Simulation summary

Mg2 O4 Si1 (I-42d) | MS-B86bl (remark: doubtful: it includes the strain energy of another functional's geometry) | ΔH_f -2.70 eV atom⁻¹ [measured: Mg2 O4 Si1 (forsterite, Pnma): formation enthalpy = -2175.7 kJ/mol (298 K)]
Cu2 Ga2 Mg1 Sc1 (P-3m1) | r²SCAN+D3(BJ)-ATM+SOC | N(E) within ~0.2 eV of E_F 0.397 states/eV per atom
B4 Ni1 (R-3m), (0001) in-plane biaxial strain of +1% | DFT (PBEsol) (remark: without LO-TO splitting) | highest-frequency Γ mode without LO–TO splitting 951 cm^-1
As1 Er1 O1 Zn1 (R-3m) | SevenNet-0 (machine-learned potential) | volume 17.4 Å³ per atom
Ga1 Pt2 Sc1 (I4/mmm) | PET-MAD-S 1.6 (machine-learned potential) | incompressibility 149 GPa
Co1 Fe2 Ir6 (P-31m) | DFT-LDA | magnetic moment per atom 0.65 μ_B/atom
ordered Mg0.4Cd0.6S (R3m), (0001) in-plane biaxial strain of -0.75% | DFT (r2SCAN) | strain energy 0.874 meV/atom | average in-plane stress (σ_xx + σ_yy)/2 (tensile > 0) -0.774 GPa
Sn2 Zn1 Zr1 (P4/mmm) | OFR2 | computed band-gap energy 0.00 eV
C2 Hf1 Nb2 (C2/m) | HISS | computed band-gap energy 0.00 eV
Ga1 N3 Sc2 (I4/mmm), +2% (001) biaxial strain, out-of-plane dimension fixed | DFT-LDA | computed band-gap energy 0.39 eV
3R-NbSe2 | GFN1-xTB (tight binding) (remark: doubtful: it relaxed to a cell whose proportions differ from the given one's by over 8%) | frequency of the lowest Γ-point optical mode (negative values denote imaginary frequencies) 93.51 cm^-1
Al2 Hf1 V1 (P4/mmm) | MACE-MPA-0 (machine-learned potential) | single-crystal elastic constant C44 120.3 GPa | ν_VRH 0.293 | longitudinal acoustic velocity (polycrystalline average) 5.486 km/s | transverse acoustic velocity v_T in polycrystalline form 2.966 km/s | Debye temperature derived from elastic moduli 389.0 K
O3 Te1 (Pnma) | HSE12s+SOC | volume 11.5 Å³ per atom [measured: O3 Te1 (R-3c): volume = 11.27 Å³/atom (diffraction)]
AlGeTe3 (P-31m) | optPBE-vdW | effective mass of electrons 0.10 m_0
Ba2AgAs (R-3m) | DFT (PBEsol) (remark: without LO-TO splitting) | highest-frequency Γ mode without LO–TO splitting 128 cm^-1
Ir1 Mo2 Pd5 (Amm2), +2.25% [100]/[001] shear strain | DFT (r2SCAN) | frequency of the lowest Γ-point optical mode (negative values denote imaginary frequencies) 69.43 cm^-1
ordered Ge0.875Si0.125 (R3m) | DFT (PBEsol) (remark: without LO-TO splitting) | highest-frequency Γ mode without LO–TO splitting 387 cm^-1
Ba2 O5 Rb1 Ta1 (Immm) | DFT (r2SCAN) | length of lattice vector a 4.062 angstrom | b-axis lattice constant 6.530 angstrom | cell parameter along the c axis 12.08 angstrom | crystal density 6.435 g/cc | mean NN distance 2.277 angstrom
Sn2Pb3Se2Te3 (R3m) | vdW-DF-cx | ΔH_f -0.43 eV atom⁻¹
Ba2 Ir1 O4 (I4/mmm) | PET-MAD-S 1.6 (machine-learned potential) (remark: without LO-TO splitting) | highest-frequency Γ mode without LO–TO splitting 560 cm^-1
Hf1 S2 (C2/m) | DFT (PBEsol) | ΔH_f -1.54 eV atom⁻¹
Au2Sn3In (P-6m2) | vdW-DF-cx | N(E) within ~0.2 eV of E_F 0.505 states/eV per atom
Ti2Zn2Sn (Cmmm), on the lattice of Sc2Zn2Sn | DFT-LDA | N(E) within ~0.2 eV of E_F 0.849 states/eV per atom
Au1 Bi1 Sr2 (Fm-3m), with the lattice vectors of Sr2AuSb | DFT (r2SCAN) | computed band-gap energy 0.62 eV